First-principles data

| formula | space group | case | theory | remark | result | experiment |
|---|---|---|---|---|---|---|
| In8TeSeS6 | Cm | - | HSE06@PBE | - | calculated widest gap near the Fermi level 1.797 eV; calculated gap between filled and empty levels 1.797 eV | - |
| SnWS3Se | P3m1 | Br incorporated on the Se sublattice, 1 out of 4 | PBE+D3(BJ) | doubtful | net spin moment of the cell 0.314 μB; largest spin moment on one atom 0.068 μB | - |
| Fe3Al | Fm-3m | (110) facet, d_slab = 8.1 Å | MEAM (force field) | - | surface energy 2.09 J/m² | - |
| TiVI6 | P-31m | neutral H interstitial, 24-atom supercell, referenced to the pure elements | GGA-PBE | doubtful: it includes the strain energy of another functional's geometry | formation energy 1.07 eV | - |
| Hf6Co3NiSi6 | Cm | - | r2SCAN+rVV10 | - | volume 14.9 Å³ per atom | - |
| ScAlN2 | Pmmm | neutral N vacancy (next to 2 Al and 4 Sc), under +1.6% of biaxial strain in the (100) plane ({110} on the underlying cubic axes), 64-atom cell | GGA-PBEsol | - | mean outward shift of the defect site's first shell of neighbours 0.066 Å; largest shift of a host atom 0.127 Å | - |
| MoCoB | P-62m | - | MACE-MPA-0 (machine-learned potential) | - | shear modulus (Hill average) 134.1 GPa; Young's modulus (Hill average) 355.3 GPa; elastic constant C11 495.4 GPa; elastic constant C12 215.0 GPa; elastic constant C13 296.4 GPa; elastic constant C33 431.3 GPa | - |
| TiNbC2 | R-3m | Ta incorporated on the Ti sublattice, 1 out of 7 | r2SCAN meta-GGA | - | lattice constant a 3.126 Å; lattice constant c 15.31 Å; mean distance from the doped site to its 6 nearest neighbours 2.206 Å; change in volume per atom 0.692 % | - |
| lonsdaleite-type Sn | - | - | DFT-LDA | - | volume 33.6 Å³ per atom | Sn (I41/amd): volume = 27.06 Å³/atom (298 K, diffraction) |
| PbFCl-type BaHCl | - | - | GGA-PBE | - | formation energy -1.61 eV per atom | - |
| ZrTi3Re8 | P3m1 | - | GGA-PBEsol | - | calculated band gap 0.00 eV | - |
| Ta2WCN2 | Amm2 | - | GGA-PBE | - | bulk modulus 313 GPa | - |